Computed values

ZrMo2O8 [C2/c], +1.5% biaxial strain in the (010) plane / PET-OMat-S (machine-learned potential) / strain energy per atom: 2.636 meV/atom / avg. in-plane stress (+ = tension): 2.120 GPa
orthorhombic Na₂CoGeO₄ [Pmn2₁], spins ferromagnetic / PBEsol (remark: doubtful: the gap is so narrow that the bands may be crossed or inverted) / computed electronic band gap: 0.14 eV
tetragonal SnAl₇ [P4/mmm] / PBEsol (remark: without LO-TO splitting) / highest-frequency Γ mode without LO–TO splitting: 309 1/cm
rhombohedral ordered Al₀.₅In₀.₅N [R3m], +2% biaxial strain in the (0001) plane / PET-OMAD-S (machine-learned potential) / strain energy per atom: 9.776 meV/atom / avg. in-plane stress (+ = tension): 5.875 GPa
MnTe [P63/mmc], at 1 GPa / PBE / mean magnitude of the group velocity on the Fermi surface: 3.233 10⁵ m/s / largest on-site spin moment: 3.563 μB [experiment: MnTe (P63/mmc): ordered moment 4.62 μB (for Mn, at 2 K, by neutron diffraction, on a single crystal)]
hexagonal La₂VMoN₄ [P6̄m2] / PBEsol / ρ_calc: 8.259 g/cc / mean nearest-neighbour (NN) spacing: 2.211 angstrom / lattice parameter a: 3.064 angstrom / lattice parameter c: 11.89 angstrom / average nearest-neighbor distance at the 6-coordinate V site: 2.106 angstrom
tetragonal CsScF₄ [I4̄m2] / SevenNet-l3i5 (machine-learned potential) / volume per atom: 22.4 A^3/atom
γ-copper(I) chloride / PBEsol / volume per atom: 18.6 A^3/atom [experiment: volume 19.90 Å³/atom (diffraction)]
orthorhombic MgCdHF₃ [Cmcm], +1.5% biaxial strain in the (001) plane / PBEsol (remark: doubtful) / orientationally averaged effective hole mass (harmonic average): 2.279 mₑ
monoclinic Cd₆S₃Se₂Te [Cm], +1.6% uniaxial strain along [010], other dimensions held / Stillinger-Weber (force field) / strain energy per atom: 2.037 meV/atom / applied uniaxial stress (σ > 0 for tension): 1.481 GPa
trigonal Cu₂CdSiO₄ [P3̄m1], on the lattice of Cu2ZnSiO4 / PBEsol / N(E) within ~0.2 eV of EF: 0.324 states/eV per atom
orthorhombic CsLi₂Cl₃ [Cmcm] / PET-MAD-S 1.6 (machine-learned potential) / volume per atom: 27.0 A^3/atom